At the r2SCAN+SOC level, the (100) facet of MgAgCu (space group P4/nmm) (7.6 Å film) shows a workfunction of 3.9 eV.
At the r2SCAN level, Sn substituting for Ga in a sheet of RhGaSe3 (1 in 4) shows an a-axis lattice constant of 3.780 Å, a lattice parameter b of 6.449 Å, a thickness t measured between outermost atomic centres of 6.366 Å, a doped-site bond distance d_avg, averaged over the 4 nearest neighbours of 2.693 Å and a per-atom area change ΔA/A0 of 2.111 %.
According to HSE06, the (010) facet of avogadrite (potassium fluoroborate) (8.2 Å film) has an electron affinity of 1.1 eV.
According to r2SCAN+D3(BJ)-ATM, Cd replacing Ag (Cd_Ag) in RbLiAg2Br4 (space group I222) (1 in 8) has a calculated largest gap near EF of 1.059 eV and a calculated E_LUMO − E_HOMO of 0.134 eV.
According to HSE06, the (100) facet of MgTiIrPt (space group I-4m2) (6.2 Å film) (remark: doubtful: it includes the strain energy of another functional's geometry) has a specific surface energy of 2.2 J m⁻².
According to PET-OMat-S (machine-learned potential), Al substituting for Fe in Fe2Si3 (space group P-3m1) (1 in 18) has a substitution energy E_sub of 1.2 eV.
At the HSE06 level, BiInS3 (space group Pnma) shows a calculated minimum direct energy gap of 2.583 eV. As measured, BiInS3 (Pnma) has a band gap of 1.3 eV (film, 500 nm, optical absorption).
At the SCAN+rVV10 level, a neutral interstitial O atom (O_i) in Ti4MoSi3 (space group Cmmm) (32-atom cell, from the pure elements) (remark: doubtful: it includes the strain energy of another functional's geometry) shows a defect formation energy of -3.7 eV.
At the PBEsol level, the (001) facet of FeZn2 (space group Cmcm) (6.3 Å film) shows a workfunction of 4.7 eV.
At the HSE06 level, Pd2PtCu2 (space group Pm) shows an energy of mixing ΔE_mix (reference states: Pt3Cu2 and Pd3Cu2, both in space group R-3m) of -1.387 meV atom⁻¹.
According to r2SCAN, the (001) facet of Hf4S (space group P2/c) (8.6 Å film) has an average distance from each atom to its closest neighbor of 2.510 Å, an extent of the slab's atomic coordinates along the surface normal of 6.948 Å and a shortest nearest-neighbor distance of 2.464 Å.
At the r2SCAN level, La substituting for Sr in SrMg11Pt (space group C2/m) (1 in 4) shows an a-axis lattice constant of 5.717 Å, a lattice parameter b of 14.38 Å, a unit-cell edge length c of 7.729 Å, a doped-site bond distance d_avg, averaged over the 20 nearest neighbours of 3.696 Å and a change in cell volume per atom of -0.565 %.
At the mBEEF level, the (110) surface of RhPtNi2 (space group P4mm) (7.5 Å film) (remark: doubtful) shows a workfunction of 5.1 eV.
At the r2SCAN level, S replacing P (S_P) in La3Rh9P2 (space group P-3m1) (1 in 4) shows an a-axis lattice constant of 6.162 Å, a unit-cell edge length c of 7.398 Å, a doped-site bond distance d_avg, averaged over the 6 nearest neighbours of 2.266 Å and a change in cell volume per atom of 0.042 %.
According to r2SCAN+SOC, Pt substituting for Zr (3-fold site) in hexagonal ZrO (space group P-62m) (11.1% Pt) has a density of states within about 0.4 eV of the Fermi energy of 0.214 states/eV per atom.
According to SevenNet-0 (machine-learned potential), a neutral Se monovacancy (v_Se) (site 1 of 3) in Mo3VSe3Te5 (space group P3m1) (36-atom cell, from the pure elements) (remark: doubtful: it includes the strain energy of another functional's geometry) has a defect formation energy of 1.1 eV.
At the r2SCAN level, Br substituting for Te in Mg2Cd2Se3Te (space group R3m) (1 in 4) shows an a-axis lattice constant of 4.345 Å, a unit-cell edge length c of 42.90 Å, a doped-site bond distance d_avg, averaged over the 4 nearest neighbours of 2.849 Å and a change in cell volume per atom of 0.292 %.
At the r2SCAN+D3(BJ) level, a freestanding sheet of BiSb3Te6 (space group Pm) (2 layers) shows an electron affinity of 4.3 eV.
According to HSE06, Zn4Hg4TeSSe6 (space group Pm) has an average volume per atom of 26 Å³/atom.
At the PBEsol level, Zr substituting for Yb in YbPdPb (space group P-62m) (1 in 9) shows a substitution energy E_sub of 0.6 eV.
At the M08-SO level, a neutral P-on-As antisite in Al6NP4As (space group Pm) (48-atom cell) shows a calculated largest gap near EF of 3.199 eV and a calculated E_LUMO − E_HOMO of 3.199 eV.
At the PET-MAD-S 1.6 (machine-learned potential) level, a neutral Ga monovacancy (V_Ga) (site 7 of 8) in Ga8P2As3Sb3 (space group P3m1) (48-atom cell, from the pure elements) shows a defect formation energy of 4.1 eV.
According to r2SCAN, the (010) facet of Ca2CdSb2 (space group Pnma) (9.2 Å film) has a specific surface energy of 0.8 J m⁻².
At the r2SCAN level, the (100) facet of W5Mo (space group C2/m) (4.7 Å film) shows a workfunction of 4.1 eV.